Simulation summary

GaAl3SbAs3 (space group R3m), -1.2% uniaxial strain along [1-100] | GFN1-xTB (tight binding) (remark: without LO-TO splitting) | highest optical phonon frequency at Γ: 355 cm-1
FeSi-type RuSi (space group No. 198), +1% strain along [110], no Poisson relaxation | DFT (PBEsol) (remark: without LO-TO splitting) | highest optical phonon frequency at Γ: 444 cm-1
HfVS₂Se₂ (space group No. 12) | rVV10 (remark: without LO-TO splitting) | highest optical phonon frequency at Γ: 320 cm-1
InSnSb (space group P63mc), -1.2% uniaxial strain along [0001] | r2SCAN meta-GGA (remark: without LO-TO splitting) | highest optical phonon frequency at Γ: 134 cm-1
L12 Fe₃Ga | r2SCAN meta-GGA (remark: without LO-TO splitting) | highest optical phonon frequency at Γ: 309 cm-1
ordered Ge₀.₅Si₂.₅C (space group No. 160) | PET-MAD-S 1.6 (machine-learned potential) (remark: without LO-TO splitting) | highest optical phonon frequency at Γ: 811 cm-1
Mg₄HgZnO₆ (space group No. 12) | SevenNet-0+D3(BJ) (machine-learned potential) (remark: without LO-TO splitting) | highest optical phonon frequency at Γ: 593 cm-1
RbHgScF₆ (space group No. 149) | SevenNet-0 (machine-learned potential) (remark: without LO-TO splitting) | highest optical phonon frequency at Γ: 440 cm-1
TaPtS₃Se (space group No. 156) | rVV10 (remark: without LO-TO splitting) | highest optical phonon frequency at Γ: 336 cm-1
ZnRuGa (space group No. 63) | DFT (PBEsol) (remark: without LO-TO splitting) | highest optical phonon frequency at Γ: 260 cm-1
BaP₂ (space group No. 141) | PET-OMat-S (machine-learned potential) (remark: doubtful: it relaxed to a cell whose proportions differ from the given one's by over 8%; without LO-TO splitting) | highest optical phonon frequency at Γ: 378 cm-1
scheelite-type BaMoO₄ (space group No. 88), +0.8% [100] uniaxial strain | r2SCAN meta-GGA (remark: without LO-TO splitting) | highest optical phonon frequency at Γ: 907 cm-1; vs experiment: unstrained BaMoO4 (I41/a): highest zone-centre phonon 892 cm⁻¹ (spontaneous Raman)
CsKPdGe₂ (space group No. 187), +2% biaxial strain parallel to (101̄0) | B3LYP (remark: without LO-TO splitting) | highest optical phonon frequency at Γ: 357 cm-1
Li₃Tl (space group No. 225), P = 4.5 GPa | SOGGA (remark: without LO-TO splitting) | highest optical phonon frequency at Γ: 411 cm-1
PtGeSi (space group No. 189) | DFT (PBEsol) (remark: without LO-TO splitting) | highest optical phonon frequency at Γ: 329 cm-1
SnCl₃ (space group No. 12), P = 6 GPa | rVV10 (remark: doubtful: the cells may differ in a second way, such as a distortion that only some of them made, so their differences needn't come from the stated change; without LO-TO splitting) | highest optical phonon frequency at Γ: 354 cm-1